With MACE-MPA-0 (machine-learned potential), we obtain for a neutral Sb antisite on the Al site (SbAl) (site 1 of 2) in ordered Ga0.2Al0.8Sb (Imm2, no. 44) (30-atom cell, from the pure elements) a defect formation energy of 1.14 eV.
Calculations on VOBr (Pmmn, no. 59) with PBE+D3(BJ) yield a lattice constant a of 3.413 Å, a lattice constant b of 3.767 Å, a lattice constant c of 8.264 Å, a density of 4.590 g/cm³, a mean distance to the nearest neighbour of 2.134 Å and a mean spacing of the layers of 8.264 Å. Measurements on it find a = 3.38, b = 3.775, c = 8.425 Å (diffraction, on the paper's own axes) and a density of 4.53 g/cm³ (X-ray density).
Calculations on Mo2Pt3Pd (Pmm2) with EAM (force field) yield a volume of 15.4 Å³/atom.
Calculations on Tl2FeGeTe4 (I-42m) with SevenNet-l3i5 (machine-learned potential) yield a volume of 32.0 Å³/atom.
Calculations on CoAl (10-10) (R-3m, no. 166) (3.9 Å film) with DFT-PBEsol yield a net moment of 0.43 μB/atom.
With PET-MAD-S 1.6 (machine-learned potential), we obtain for HfNbAlC (P-3m1, no. 164) an energy of formation of -0.69 eV/atom.
Calculations on a neutral As-on-Ge antisite in BeGeAs2 (P3m1) (36-atom cell) with DFT-PBEsol yield a mean outward shift of the defect site's first shell of neighbours of 0.058 Å and a largest shift of a host atom of 0.062 Å.
With DFT-PBE, we obtain for Cl-site Se (SeCl) in sylvite (KCl) (1 in 16) a lattice constant a of 6.413 Å, a mean distance from the doped site to its 6 nearest neighbours of 3.300 Å and a change in volume per atom of 1.480 %.